DFT results

At the rev-vdW-DF2 level, HgP in C2/m shows a density of 7.99 g/cm^3 and an energy above the convex hull of competing phases of 129 meV atom⁻¹.
According to DFT-r2SCAN, face-centered cubic palladium has a maximum local moment m_max of 0.44 μ_B, a magnetisation μ0M of 0.32 T, a modulus of the electron spin polarization P(EF) of 79 % and an energy gain of the FM state over the most stable alternative spin configuration of 12 meV per magnetic atom.
At the DFT-r2SCAN level, Ga1 Ho5 S4 in I4/m shows an enthalpy of formation of -2.00 eV atom⁻¹.
According to DFT-r2SCAN, a (12-30)-oriented Al4 Ni2 Sc3 surface in P-6 (NSP calculation) has a γ_surf of 1.79 J m⁻².
At the r²SCAN+rVV10 level, In2Ta3Se6 in P-6m2 shows an enthalpy of formation of -0.78 eV atom⁻¹.
According to an estimate of Ce³⁺'s light (r²SCAN+U ΔSCF and a learned potential's force constants, scaled to measurement), Ca2SiSe4 in Pnma has an estimated Ce³⁺ 5d–4f photoluminescence (PL) energy of 2.22 eV.
At the DFT-r2SCAN level, Al9 Co4 Mn5 in C2/m shows an atomic volume of 12.6 Å^3/atom.
According to DFT-PBEsol, the (100) surface of FeAl3Si2 in Pbcn (no spin) has a γ_surf of 1.53 J m⁻².